Computed values

cadmoselite (CdSe) was studied in GW (G0W0 from PBE), where its calculated smallest direct gap equals 1.159 eV. Experiment gives CdSe (P63mc) a band gap of 1.7 eV (bulk).
Within DFT-PBEsol, SnWO5 (I4mm, no. 107) is found to have a calculated smallest direct gap of 2.387 eV.
Within PBE0, ordered Ge0.25Si0.75 (Cm, no. 8) (uniaxial strain ∥ [001]: +2%) is found to have a calculated smallest direct gap of 1.639 eV.
Within DFT-PBE, Ge2SiN4 (Cc) (at 8 GPa) is found to have a calculated smallest direct gap of 3.114 eV.
Within HSEsol, ordered AlIn0.5Ga0.5O3 (R3, no. 146) (with the lattice vectors of Sc2InGaO6) is found to have a calculated smallest direct gap of 3.632 eV.
Within PBE0, Cd3S2Te (P3m1, no. 156) is found to have a calculated smallest direct gap of 1.504 eV.
Within DFT-HSE06, Y2ZnSe4 (Fd-3m) is found to have a calculated smallest direct gap of 1.137 eV.
Within DFT-PBEsol, LaYAl2O6 (P4/mmm, no. 123) (P = 2.5 GPa) is found to have a calculated smallest direct gap of 3.353 eV.
Within DFT-HSE06, SnZnSeTe (Pm, no. 6) is found to have a calculated smallest direct gap of 0.257 eV.
Within rVV10, GeBi4Te7 (P-3m1) (-2.25% uniaxial strain along [1-100], other dimensions held) is found to have a calculated smallest direct gap of 0.366 eV. Measurements on unstrained GeBi4Te7 (P-3m1) find a band gap of 0.21 eV (electrical resistivity).
ordered Ga0.5Al0.5N (R3m, no. 160) (under biaxial strain of +3% in the (11-20) plane) was studied in HSE06@PBE, where its calculated smallest direct gap equals 3.402 eV.
Sc6GaN7 (Immm, no. 71) was studied in DFT-PBEsol, where its calculated smallest direct gap equals 0.386 eV.
Within DFT (LDA), an isolated sheet of SnS (+0.75% in-plane biaxial strain) is found to have a calculated smallest direct gap of 1.279 eV.
Within HSE06@PBE, ZnSe (P63mc, no. 186) is found to have a calculated smallest direct gap of 2.130 eV. Experiment gives ZnSe (F-43m) a band gap of 2.71 eV (298 K).
Within DFT-HSE06, wurtzite InN (P63mc, no. 186) (under biaxial strain of +1.5% in the (0001) plane) is found to have a calculated smallest direct gap of 0.645 eV. As measured, unstrained InN (P63mc) has a band gap of 0.7 eV (approximate).
Within DFT-PBEsol, SiO2 (I41/amd, no. 141) (uniaxial strain ∥ [100]: -0.8%) is found to have a calculated smallest direct gap of 6.844 eV. Experimentally, unstrained SiO2 (P42/mnm) has an optical gap of 8.75 eV (single crystal, 290 K, optical absorption threshold).